First-principles data

In experiments on Ni2In (P63/mmc) at ambient pressure, the volume is 13.56 Å³/atom (diffraction). Within PET-OMat-S (machine-learned potential), hexagonal Ni2In (at a pressure of 4.5 GPa) is found to have a volume of 13.6 Å³ per atom.

Hf6NbC4N3 in R3m (-2% (11-20) biaxial strain) was studied in r2SCAN meta-GGA, where its theoretical band gap equals 0.00 eV.

Fe5Pt3Ni4 in Pm was studied in EAM (force field), where its lowest optical phonon at the zone centre (negative if imaginary) equals 43.82 cm⁻¹.

A 2D sheet of Sn3SeS5 was studied in MS2, where its theoretical band gap equals 1.82 eV.

NbCr2Si6 in C222 was studied in GGA-PBE, where its theoretical band gap equals 0.00 eV.

NiSnNb2O8 in C2/m (+1% (001) biaxial strain) was studied in GGA-PBE (remark: doubtful), where its hole mass (harmonic mean over directions) equals 7.274 m_e.

Within PET-OMat-S (machine-learned potential), HfTiO4 in P63 is found to have a volume of 27.5 Å³ per atom.

Within GGA-PBEsol, Sc5C3N in P6_3mc is found to have a lattice constant a of 3.708 Å, a lattice constant c of 22.93 Å, a density of 3.344 g/cm³, a mean distance to the nearest neighbour of 2.130 Å, a shortest distance from Sc to its first shell of neighbours of 2.059 Å and a longest distance from Sc to its first shell of neighbours of 2.309 Å.